Q: What does HSE06 give for RbBeAs in P63/mmc?
A: The bulk modulus B$_0$ is 41 GPa.

Task: estimate the r²SCAN+rVV10 result for Ti5Mo4Ru in P4/mmm.
Answer: calculated energy gap 0.00 eV

Q: What does BEEF-vdW give for MgV$_2$O$_4$ in Cmcm (FM)?
A: The net spin moment is 0.50 μB per atom.

Task: estimate the BLYP result for RuCu$_3$Al$_4$ in P4/mmm (remark: doubtful: it includes the strain energy of another functional's geometry).
Answer: heat of formation -0.31 eV per atom

In the lab, UCu2Si2 (I4/mmm) shows an ordered moment of 2 μB (for U, neutron powder diffraction).
Q: What does PBEsol+SOC give for UCu$_2$Si$_2$ in I4/mmm?
A: The near-Fermi-level density of states (DOS, window half-width ≈ 0.4 eV) is 1.236 states/eV per atom, the highest spin magnetic moment among all atomic sites is 1.696 μB and the magnitude of the largest atomic orbital magnetic moment is 2.209 μB.

Q: What does SevenNet-l3i5 (machine-learned potential) give for TiNbNi$_2$Zn$_2$ in P$\bar{3}$m1?
A: The volume is 14.0 Å³ per atom.

Task: estimate the BEEF-vdW result for Zr$_4$C$_2$NO in P$\bar{1}$ (remark: doubtful: it includes the strain energy of another functional's geometry).
Answer: heat of formation -1.59 eV per atom

Task: estimate the PBEsol+U result for SrPd2Si2 in P4/nmm.
Answer: near-Fermi-level density of states (DOS, window half-width ≈ 0.2 eV) 0.457 states/eV per atom

Q: What does HSE06+BSE give for NaCdI$_3$ in R$\bar{3}$ (biaxially strained by +2% in the (0001) plane)?
A: The refractive index at λ = 589 nm from the Bethe–Salpeter equation is 2.395.

Task: estimate the r²SCAN result for HfZr$_2$NiSi$_4$ in Pm (biaxially strained by -0.75% in the (010) plane).
Answer: length of lattice vector a 5.050 Å, b lattice parameter 3.771 Å, unit cell dimension c 7.018 Å, density 6.699 g/cm3, average distance from each atom to its closest neighbor 2.478 Å and shortest Si–neighbor distance in the first coordination shell 2.265 Å

Q: What does TASK give for C8H12 in C2/c (at 4 GPa)?
A: The reciprocal of the direction-averaged inverse hole effective mass is 4.162 m_e.

Q: What does PBEsol give for VCu$_2$ in Cmcm?
A: The heat of formation is 0.17 eV per atom.

Q: What does r²SCAN give for Pt$_3$Fe$_4$ in R3?
A: The bulk modulus B$_0$ is 202 GPa.

Task: estimate the PBEsol result for Ga5AsSb4 in I-4.
Answer: bulk modulus B$_0$ 54 GPa

Task: estimate the r²SCAN result for calcite-type GaBO3 in R-3c.
Answer: calculated energy gap 4.98 eV

Task: estimate the PBEsol result for MgZr$_3$As in Pm$\bar{3}$m.
Answer: volume 24.9 Å³ per atom